As measured, MnCoO3 (R-3) has a = 4.933, c = 13.71 Å (ilmenite, 298 K). With GGA-PBE, we obtain for MnCoO3 (R-3) (remark: not the ground state) a density ρ of 5.501 g cm⁻³, an average nearest-neighbor distance of 1.932 Å, a unit-cell parameter a of 4.932 Å, a lattice parameter c of 13.92 Å and an average distance between Co and its 6 nearest neighbours of 2.076 Å.
With GGA-PBE, we obtain for orthorhombic SnGeSi₆ (Amm2) a density ρ of 3.316 g cm⁻³, an average nearest-neighbor distance of 2.420 Å, a unit-cell parameter a of 3.979 Å, a cell length b of 8.004 Å, a lattice parameter c of 11.31 Å and an average distance between Ge and its 4 nearest neighbours of 2.476 Å.
With GGA-PBEsol, we obtain for orthorhombic CaPbHf₂O₆ (Pmm2) a density ρ of 8.435 g cm⁻³, an average nearest-neighbor distance of 2.106 Å, a unit-cell parameter a of 4.053 Å, a cell length b of 8.130 Å, a lattice parameter c of 4.184 Å and an average distance between Hf and its 5 nearest neighbours of 2.035 Å.
Calculations on monoclinic Cs₄ZnHgCl₈ (Pm) with GGA-PBEsol yield a density ρ of 3.780 g cm⁻³, an average nearest-neighbor distance of 2.671 Å, a unit-cell parameter a of 7.071 Å, a cell length b of 7.298 Å, a lattice parameter c of 9.809 Å and a conventional unit cell angle β of 110.2 degrees.
Calculations on Pd4Te5Se3 (P3m1) with GGA-PBEsol yield a density ρ of 8.149 g cm⁻³, an average nearest-neighbor distance of 2.610 Å, a unit-cell parameter a of 7.864 Å, a lattice parameter c of 4.948 Å, an average distance between Te and its 3 nearest neighbours of 2.667 Å and an average distance between Se and its 3 nearest neighbours of 2.575 Å.
With GGA-PBE, we obtain for Ta3HfTi4Si8 (Pmm2) a density ρ of 7.528 g cm⁻³, an average nearest-neighbor distance of 2.609 Å, a unit-cell parameter a of 3.560 Å, a cell length b of 7.569 Å, a lattice parameter c of 9.311 Å and an average distance between Ti and its 12 nearest neighbours of 2.808 Å.
Calculations on cubic BaSr₃ (Fm3̄m) with GGA-PBEsol yield a density ρ of 3.140 g cm⁻³, an average nearest-neighbor distance of 4.096 Å, a unit-cell parameter a of 9.459 Å, an average distance between Sr and its 8 nearest neighbours of 4.096 Å and an average distance between Ba and its 8 nearest neighbours of 4.096 Å.
With PBE+D3(BJ), we obtain for trigonal Al₆In₂Te₂Se₃S₃ (P3m1) a density ρ of 3.932 g cm⁻³, an average nearest-neighbor distance of 2.515 Å, a unit-cell parameter a of 3.829 Å, a lattice parameter c of 32.59 Å, an average distance between In and its 4 nearest neighbours of 2.558 Å and an average distance between Al and its 4 nearest neighbours of 2.533 Å.
With GGA-PBE, we obtain for monoclinic Al₄AsPSb₂ (Pm) a density ρ of 3.667 g cm⁻³, an average nearest-neighbor distance of 2.490 Å, a unit-cell parameter a of 5.889 Å, a cell length b of 4.186 Å, a lattice parameter c of 8.400 Å and a conventional unit cell angle β of 90.02 degrees.
With GGA-PBE, we obtain for rhombohedral Na₂TaNbS₆ (R3) a density ρ of 3.903 g cm⁻³, an average nearest-neighbor distance of 2.407 Å, a unit-cell parameter a of 6.697 Å, a lattice parameter c of 16.83 Å and an average distance between Na and its 6 nearest neighbours of 2.922 Å.
Calculations on cubic SrHF (F4̄3m) with r²SCAN yield a density ρ of 3.634 g cm⁻³, an average nearest-neighbor distance of 2.518 Å, an average distance between F and its 4 nearest neighbours of 2.518 Å and an average distance between H and its 4 nearest neighbours of 2.518 Å.
Calculations on BiSb2AsSeTe5 (Cm) with PBE+D3(BJ) yield a density ρ of 6.849 g cm⁻³, an average nearest-neighbor distance of 2.911 Å, a unit-cell parameter a of 19.87 Å, a cell length b of 4.198 Å, a lattice parameter c of 7.279 Å and a conventional unit cell angle β of 96.41 degrees.
Calculations on tetragonal CsRbBrI (I4/mmm) with GGA-PBEsol yield a density ρ of 4.409 g cm⁻³, an average nearest-neighbor distance of 3.693 Å, a unit-cell parameter a of 6.093 Å, a lattice parameter c of 17.25 Å, an average distance between Cs and its 14 nearest neighbours of 3.985 Å and an average distance between Rb and its 14 nearest neighbours of 3.976 Å.
With GGA-PBEsol, we obtain for monoclinic Sc₃AlInN₅ (Cm) a density ρ of 5.263 g cm⁻³, an average nearest-neighbor distance of 2.158 Å, a unit-cell parameter a of 10.32 Å, a cell length b of 3.150 Å, a lattice parameter c of 7.709 Å and a conventional unit cell angle β of 119.2 degrees.
Experiment gives Cd2V2O7 (C2/m) a = 7.088, b = 9.091, c = 4.963 Å (on the paper's own axes). With GGA-PBE, we obtain for thortveitite-type Cd₂V₂O₇ a density ρ of 4.525 g cm⁻³, an average nearest-neighbor distance of 1.816 Å, a unit-cell parameter a of 7.154 Å, a cell length b of 9.173 Å, a lattice parameter c of 5.053 Å and an average distance between Cd and its 6 nearest neighbours of 2.339 Å.
With GGA-PBE, we obtain for monoclinic Y₂In₂Sc₄Al₃GaN₁₂ (C2) a density ρ of 5.425 g cm⁻³, an average nearest-neighbor distance of 2.137 Å, a unit-cell parameter a of 10.51 Å, a cell length b of 9.534 Å, a lattice parameter c of 5.597 Å and a conventional unit cell angle β of 98.31 degrees.
With GGA-PBE, we obtain for trigonal TiSiO₄ (P321) a density ρ of 2.028 g cm⁻³, an average nearest-neighbor distance of 1.705 Å, a unit-cell parameter a of 5.327 Å, a lattice parameter c of 9.327 Å and an average distance between Ti and its 4 nearest neighbours of 1.815 Å.
Calculations on monoclinic Mg₂Cd₂HgSSe₄ (Pm) with GGA-PBEsol yield a density ρ of 5.095 g cm⁻³, an average nearest-neighbor distance of 2.564 Å, a unit-cell parameter a of 7.310 Å, a cell length b of 4.249 Å, a lattice parameter c of 17.40 Å and a conventional unit cell angle β of 97.64 degrees.
With r²SCAN, we obtain for monoclinic Fe₃Co₂Ni₇ (P2/m) a density ρ of 8.862 g cm⁻³, an average nearest-neighbor distance of 2.467 Å, a unit-cell parameter a of 4.986 Å, a cell length b of 3.496 Å, a lattice parameter c of 7.847 Å and a conventional unit cell angle β of 107.5 degrees.
With GGA-PBEsol, we obtain for monoclinic PtPdNi₂Si₂Ge₂ (Pm) a density ρ of 9.229 g cm⁻³, an average nearest-neighbor distance of 2.351 Å, a unit-cell parameter a of 5.393 Å, a cell length b of 3.497 Å, a lattice parameter c of 5.917 Å and a conventional unit cell angle β of 90.15 degrees.
With GGA-PBEsol, we obtain for monoclinic Eu₃Zn₆As₄P₂ (C2/m) a density ρ of 6.660 g cm⁻³, an average nearest-neighbor distance of 2.547 Å, a unit-cell parameter a of 7.137 Å, a cell length b of 12.36 Å, a lattice parameter c of 6.840 Å and a conventional unit cell angle β of 90.11 degrees.
When BaLi2GeSe4 (I-42m) is measured, the density is 4.431 g/cm³ (tetragonal, calculated from X-ray cell) and a = 6.979, c = 8.303 Å (tetragonal). Calculations on BaLi2GeSe4 (I-42m) with GGA-PBEsol yield a density ρ of 4.498 g cm⁻³, an average nearest-neighbor distance of 2.541 Å, a unit-cell parameter a of 6.957 Å, a lattice parameter c of 8.234 Å and an average distance between Li and its 5 nearest neighbours of 2.896 Å.
Calculations on Hf4Zr4SiCN6 (P2/m) with GGA-PBE yield a density ρ of 9.673 g cm⁻³, an average nearest-neighbor distance of 2.293 Å, a unit-cell parameter a of 5.763 Å, a cell length b of 3.288 Å, a lattice parameter c of 11.07 Å and a conventional unit cell angle β of 100.2 degrees.
Calculations on Rb4MoSe2S2 (Cmm2) with GGA-PBE yield a density ρ of 3.340 g cm⁻³, an average nearest-neighbor distance of 2.843 Å, a unit-cell parameter a of 9.680 Å, a cell length b of 9.824 Å, a lattice parameter c of 6.900 Å and a ⟨dNN⟩ for S of 2.300 Å.
With GGA-PBE, we obtain for tetragonal BaCaTi₂O₆ (P4/mmm) a density ρ of 4.947 g cm⁻³, an average nearest-neighbor distance of 2.138 Å, an average distance between Ba and its 12 nearest neighbours of 2.821 Å and an average distance between Ca and its 12 nearest neighbours of 2.775 Å.
Calculations on SiGeC2O8 (P1) with GGA-PBE yield a density ρ of 2.777 g cm⁻³, an average nearest-neighbor distance of 1.477 Å, a unit-cell parameter a of 4.350 Å, a cell length b of 6.291 Å and a lattice parameter c of 6.298 Å.
With GGA-PBE, we obtain for Pd2AuAgCu2Sn2 (Pm) a density ρ of 10.80 g cm⁻³, an average nearest-neighbor distance of 2.766 Å, a unit-cell parameter a of 5.149 Å, a cell length b of 4.588 Å, a lattice parameter c of 5.740 Å and a conventional unit cell angle β of 90.89 degrees.
With GGA-PBE, we obtain for K2Na5AgSe4 (Cm) a density ρ of 3.119 g cm⁻³, an average nearest-neighbor distance of 2.917 Å, a unit-cell parameter a of 17.65 Å, a cell length b of 4.542 Å, a lattice parameter c of 8.900 Å and a conventional unit cell angle β of 113.0 degrees.
With GGA-PBEsol, we obtain for monoclinic Mg₂Cd₂ZnCuO₆ (Cm) a density ρ of 5.277 g cm⁻³, an average nearest-neighbor distance of 1.998 Å, a unit-cell parameter a of 17.05 Å, a cell length b of 3.386 Å, a lattice parameter c of 5.442 Å and a conventional unit cell angle β of 93.21 degrees.
Calculations on monoclinic In₄Al₂As₅N (Cm) with GGA-PBE yield a density ρ of 5.048 g cm⁻³, an average nearest-neighbor distance of 2.395 Å, a unit-cell parameter a of 21.49 Å, a cell length b of 4.148 Å, a lattice parameter c of 6.654 Å and a conventional unit cell angle β of 90.36 degrees.
With GGA-PBE, we obtain for Co5AgPd (P21/m) a density ρ of 9.511 g cm⁻³, an average nearest-neighbor distance of 2.491 Å, a unit-cell parameter a of 4.550 Å, a cell length b of 2.633 Å, a lattice parameter c of 14.92 Å and a conventional unit cell angle β of 96.04 degrees.
Calculations on monoclinic Na₂Li₂InVO₆ (Cm) with GGA-PBEsol yield a density ρ of 3.099 g cm⁻³, an average nearest-neighbor distance of 1.852 Å, a unit-cell parameter a of 6.130 Å, a cell length b of 10.62 Å, a lattice parameter c of 5.297 Å and a conventional unit cell angle β of 92.19 degrees.